Computed values

We ran DFT (PBE) on monoclinic ordered Sn<sub>0.25</sub>Si<sub>0.75</sub>O<sub>2</sub> (#12) (-0.5% biaxial strain in the (100) plane) and found that its electron band mass is 0.35 m_e. When TiLi (P4/nmm) is calculated with PET-OMat-S (machine-learned potential), the volume per atom is 18.4 Å^3/atom. When orthorhombic Ag1 Au1 Sn8 (#21) (-0.75% biaxial strain in the (001) plane) is calculated with DFT (PBEsol), the ⟨σ<sub>∥</sub>⟩ (tension positive) is -0.716 GPa. When orthorhombic Br2 Pb1 (#64) (-1% biaxial strain in the (001) plane) is calculated with DFT-LDA, the strain energy per atom is 0.693 meV/atom and the ⟨σ<sub>∥</sub>⟩ (tension positive) is -0.340 GPa. We ran SevenNet-0 (machine-learned potential) on nickeline (NiAs) (#194) (remark: without LO-TO splitting) and found that its ω<sub>max</sub>(Γ) is 199 cm^-1. We ran PET-MAD-S 1.6 (machine-learned potential) on trigonal N2 Nb1 V1 (#156) (-1% uniaxial strain along [1-100]) and found that its volume per atom is 11.8 Å^3/atom. When rhombohedral ordered ScIn<sub>0.5</sub>Al<sub>0.5</sub>O<sub>3</sub> (#146) (-2% biaxial strain in the (0001) plane) is calculated with mBJ, the electron band mass is 2.62 m_e. When tetragonal Cu1 Na3 O3 (#136) (+0.75% biaxial strain in the (110) plane) is calculated with DFT (PBEsol), the volume per atom is 13.4 Å^3/atom. Measurements on unstrained Cu1 Na3 O3 (Cmce) find a volume of 12.85 Å³/atom (diffraction).